Q: What does HSE06 give for ordered Sc0.75Ga0.25N (Pm-3m)?
A: The calculated E_gap is 0.47 eV.

Task: estimate the rigid-ion Morse (force field) result for Mg1 O3 Zn2 (P3m1) (+0.75% biaxial strain in the (10-10) plane).
Answer: volume 11.8 A^3/atom

Q: What does PBEsol give for Ba3 Hf2 O9 Zr1 (P4/mmm) (-0.5% biaxial strain in the (001) plane)?
A: The lattice parameter along the a axis is 4.137 Å, the c is 12.51 Å, the mass per unit volume is 7.789 g/cc, the average nearest-neighbor distance ⟨d_NN⟩ is 2.241 Å, the minimum first-shell distance around O is 2.069 Å and the longest O–X distance (X = first-shell neighbor) is 2.104 Å.

Task: estimate the MACE-MPA-0 (machine-learned potential) result for Pb2SSe (P21/m) (+1.2% uniaxial strain along [001]).
Answer: strain-induced change in total energy 0.522 meV per atom and axial stress under uniaxial loading (tensile positive) 0.492 GPa

Task: estimate the PBEsol result for Cr1 O4 W1 (P-421m).
Answer: ΔH_f -2.08 eV per atom

Q: What does PBE give for Ti3Nb5C4 (P3m1)?
A: The density of states within about 0.4 eV of the Fermi energy is 0.678 states/eV per atom.

Q: What does LAK give for rocksalt hafnium nitride?
A: The density of states within about 0.2 eV of the Fermi energy is 0.301 states/eV per atom and the Fermi velocity averaged over the Fermi surface is 10.97 10⁵ m/s.

Q: What does r2SCAN+SOC give for CuSbTe2 (R-3m)?
A: The ΔH_f is 0.01 eV per atom.

Q: What does PBE0@PBE give for ordered In0.5GaAl0.5O3 (Cm)?
A: The calculated E_gap is 4.36 eV.

Q: What does RPBE give for Ge1 Mo1 Si3 Ti1 (C2) (-1.5% biaxial strain in the (001) plane)?
A: The volume is 14.3 A^3/atom.

Task: estimate the rev-vdW-DF2 result for RbTe2Se6 (R-3m) (at 3 GPa).
Answer: calculated E_gap 0.00 eV

Task: estimate the PBEsol result for ordered Zr0.25Ti0.75O2 (C222) (+1.2% biaxial strain in the (100) plane).
Answer: electron effective mass m* 0.66 m₀

Q: What does vdW-DF-C09 give for Pb2ZrTiO6 (Amm2) (-2% uniaxial strain along [100]) (remark: doubtful)?
A: The hole eff. mass (directional harmonic avg.) is 0.553 m₀.

Q: What does PBE give for X1-LSO (-1.5% biaxial strain in the (001) plane)?
A: The volume is 12.2 A^3/atom.
When unstrained Lu2SiO5 (P21/c) is measured, the volume is 12.04 Å³/atom (diffraction).

Task: estimate the GW (G0W0@PBE) result for Nb1 O5 Ta1 (Pm) (+2% uniaxial strain along [100]).
Answer: calculated direct band gap 3.946 eV

Task: estimate the PBE result for La1 O6 Sc2 Y1 (P-6m2) (+2% uniaxial strain along [1-100]).
Answer: lattice parameter along the a axis 3.725 Å, c 24.64 Å, mass per unit volume 4.703 g/cc, average nearest-neighbor distance ⟨d_NN⟩ 2.128 Å, minimum first-shell distance around Y 2.326 Å and longest Y–X distance (X = first-shell neighbor) 2.363 Å

Q: What does PBEsol give for Ba2Sn3 (Immm)?
A: The volume is 34.5 A^3/atom.

Task: estimate the PBEsol result for ordered Zr0.5Ti0.5N (R-3m) (-1.6% biaxial strain in the (0001) plane).
Answer: volume 10.4 A^3/atom

Q: What does MACE-MPA-0 (machine-learned potential) give for Ga2 La1 O6 Y1 (P4/mmm) (remark: without LO-TO splitting)?
A: The highest Γ-point phonon frequency is 717 cm^-1.

Task: estimate the SevenNet-0 (machine-learned potential) result for HfTa2C3 (P-3m1) (-1.2% biaxial strain in the (0001) plane).
Answer: strain-induced change in total energy 4.177 meV per atom and mean biaxial stress (tension positive) -4.846 GPa

Q: What does PBEsol give for Ga2 In1 O6 Sc1 (R3) (-2.4% uniaxial strain along [1-100])?
A: The calculated direct band gap is 2.891 eV.

Q: What does vdW-DF-C09 give for Mg1 Se3 Ti1 (P4mm) (remark: doubtful: the gap is so narrow that the bands may be inverted)?
A: The hole eff. mass (directional harmonic avg.) is 0.616 m₀.

Q: What does MS2 give for ordered W0.75Mo0.25O3 (Amm2) (remark: doubtful: it includes the strain energy of another functional's geometry)?
A: The ΔH_f is -2.03 eV per atom.

Q: What does PBEsol give for pyrophanite (MnTiO3) (R-3)?
A: The hole eff. mass (directional harmonic avg.) is 2.275 m₀ and the largest local spin magnetic moment μ_spin is 4.139 μB.
When it is measured, the ordered moment is 4.529 μB (for Mn, 5 K, neutron powder diffraction).

Task: estimate the PBE result for pyrite-type NiAs2 (Pa-3).
Answer: volume 16.2 A^3/atom
When it is measured, the volume is 16.01 Å³/atom (diffraction).

Task: estimate the r2SCAN result for Ba1 O6 Sn1 Sr1 Ti1 (Pmmm).
Answer: calculated direct band gap 3.327 eV

Task: estimate the PBE result for InCu7O4 (C2/m) (-0.5% uniaxial strain along [001]).
Answer: electron effective mass m* 0.22 m₀

Task: estimate the revPBE result for SnSi3O8 (Fmm2).
Answer: electron effective mass m* 0.88 m₀

Task: estimate the PBE result for copper cobalt tin sulfide (C2).
Answer: mass per unit volume 4.557 g/cc, average nearest-neighbor distance ⟨d_NN⟩ 2.302 Å, lattice parameter along the a axis 7.632 Å, unit-cell parameter b 10.83 Å, c 5.391 Å and β angle of the conventional unit cell 134.9 °
Experimentally, Cu2CoSnS4 (tetragonal, I-42m) has a density of 4.577 g/cm³ (calculated from lattice parameters, X-ray).

Task: estimate the PBE result for Cu1 Ni2 (I4/mmm).
Answer: magnetic moment 0.32 Bohr magnetons per atom

Task: estimate the PBE+U result for F6 In1 K1 Mn1 (Imma).
Answer: largest local spin magnetic moment μ_spin 4.670 μB

Task: estimate the PBEsol result for K1 O6 Sc1 Ti2 (I-42m).
Answer: minimum optical phonon frequency ω_min at the Γ point (imaginary modes negative) -219.7 cm^-1, average electronic part of the relative permittivity 6.783, mean long-wavelength refractive index 2.604 and optical birefringence (extraordinary minus ordinary) 0.099